We ran revPBE on SrSnS3 (space group #38) and found that its DOS within ~0.2 eV of E_F is 0.275 states/eV per atom.
When ScF3 (space group P-3m1) (at 12 GPa) is calculated with DFT-PBEsol, the theoretical energy band gap is 5.86 eV.
When YScN2 (space group P4/mmm) is calculated with WC, the enthalpy of formation is -2.14 eV atom⁻¹.
When chromium disulfide (space group #58) is calculated with DFT-PBE (remark: doubtful), the DOS within ~0.2 eV of E_F is 0.421 states/eV per atom.
We ran CHGNet 0.3.0 (machine-learned potential) on bismuth oxysulfide (space group #139) and found that its average volume per atom is 18.2 A^3/atom.
When ordered Ga0.5Al0.5N (space group #156) (P3m1 order with 33% unlike pairs) is calculated with MACE-MPA-0 (machine-learned potential), the energy relative to the P3m1 ordering with 17% unlike pairs is 1.484 meV/atom.
We ran DFT-PBE on a free-standing 2D crystal of gallium selenide and found that its a-axis lattice constant is 3.814 Å, its avg. NN distance r_NN is 2.483 Å and its z_max − z_min of the atomic positions is 4.821 Å.
When SnWO5 (space group #9) (-1% uniaxial strain along [010]) is calculated with DFT-r2SCAN (remark: doubtful), the CBM effective mass is 1.39 m_e.
We ran SevenNet-0 (machine-learned potential) on ordered Zr0.6Ti0.4N (space group #12) (-4.5% biaxial strain in the (100) plane, other dimensions held) and found that its strain energy is 116.7 meV/atom and its average in-plane stress (σ_xx + σ_yy)/2 (tensile > 0) is -41.81 GPa.
We ran DFT-PBEsol on nickel orthotellurate (space group #146) (-3% biaxial strain in the (0001) plane) and found that its magnetic moment is 0.20 μ_B/atom.
When zinc telluride (space group #216) (+2% biaxial strain in the (001) plane) is calculated with DFT-PBE, the strain energy is 4.350 meV/atom and the average in-plane stress (σ_xx + σ_yy)/2 (tensile > 0) is 1.149 GPa.
When BaLaBiI8 (space group C2) is calculated with DFT (LDA) (remark: doubtful: it includes the strain energy of another functional's geometry), the enthalpy of formation is -1.50 eV atom⁻¹.
We ran SevenNet-l3i5 (machine-learned potential) on BaMoS3 (space group #194) and found that its average volume per atom is 22.9 A^3/atom.
We ran MACE-MPA-0 (machine-learned potential) on CsPbIClBr (space group #47) (+1.5% shear strain between [010] and [100]) and found that its strain energy is 0.197 meV/atom and its shear component of the stress tensor is 0.094 GPa.
We ran DFT-PBE on ordered In0.8Al0.2P0.2As0.8 (space group #107) (remark: doubtful) and found that its DOS within ~0.2 eV of E_F is 0.453 states/eV per atom.
When VNbO4 (space group I-4m2) (spins ferromagnetic) is calculated with DFT-PBEsol, the a-axis lattice constant is 3.857 Å, the lattice constant c is 9.646 Å, the density is 4.811 g cm⁻³ and the avg. NN distance r_NN is 1.969 Å.
When ordered Ta0.5Nb0.5P (space group #7) (-1.5% biaxial strain in the (001) plane) is calculated with SevenNet-0 (machine-learned potential), the strain energy is 7.519 meV/atom and the average in-plane stress (σ_xx + σ_yy)/2 (tensile > 0) is -4.965 GPa.
We ran DFT-PBE on InBNP (space group #156) (on the lattice of GaBNP) and found that its B_0 is 238 GPa.
When LiCuBr2 (space group #115) (+1.5% biaxial strain in the (001) plane) is calculated with r2SCAN+D3(BJ), the average volume per atom is 22.3 A^3/atom.
We ran PET-MAD-S 1.6+D3(BJ) (machine-learned potential) on Ag3Cu5O4 (space group #8) (+0.8% uniaxial strain along [001]) and found that its average volume per atom is 14.1 A^3/atom.
We ran DFT (LDA) on B2 cesium hydride (+0.75% shear strain between [110] and [001]) and found that its CBM effective mass is 0.33 m_e.
We ran r2SCAN+D4 on hcp rubidium (space group #194) and found that its average volume per atom is 94.3 A^3/atom. As measured, Rb (Im-3m) has a volume of 88.70 Å³/atom (90 K, diffraction).
We ran DFT-r2SCAN on PbCdSeTe (space group #160) (+3% uniaxial strain along [11-20]) and found that its strain energy is 3.764 meV/atom and its uniaxial stress (tension positive) is 1.424 GPa.
We ran SevenNet-l3i5 (machine-learned potential) on Ge5Si (space group #10) and found that its B_0 is 69 GPa.
We ran DFT-r2SCAN on Cr2PtSe2Te4 (space group P3m1) (remark: doubtful: it includes the strain energy of another functional's geometry) and found that its enthalpy of formation is -0.47 eV atom⁻¹.
We ran DFT-PBE on VMnP (space group #129) (+3% biaxial strain in the (110) plane, other dimensions held) (remark: doubtful) and found that its magnetic moment is 0.36 μ_B/atom.
We ran DFT-r2SCAN on silica (space group #15) and found that its average volume per atom is 14.5 A^3/atom. Measurements on SiO2 (P3221) find a volume of 12.56 Å³/atom (diffraction).
We ran DFT (LDA) on BAl5N6 (space group #155) and found that its enthalpy of formation is -1.66 eV atom⁻¹.
We ran PBE+D3(BJ) on WSSe (space group #164) and found that its density is 8.655 g cm⁻³, its avg. NN distance r_NN is 2.453 Å, its a-axis lattice constant is 3.223 Å, its lattice constant c is 12.58 Å and its mean W-site bond distance (CN = 6) is 2.473 Å.
We ran rigid-ion Morse (force field) on Ba2CoSi2O7 (space group P-421m) and found that its average volume per atom is 15.7 A^3/atom. As measured, it has a volume of 14.85 Å³/atom (293 K, diffraction).
When NaYBi6 (space group #123) is calculated with PET-OMAD-S (machine-learned potential), the lowest zone-center optical phonon frequency (negative if imaginary) is 37.29 1/cm.
We ran PBEsol+D3(BJ) on zinc tin nitride (space group #160) (remark: doubtful: it includes the strain energy of another functional's geometry) and found that its enthalpy of formation is -0.19 eV atom⁻¹.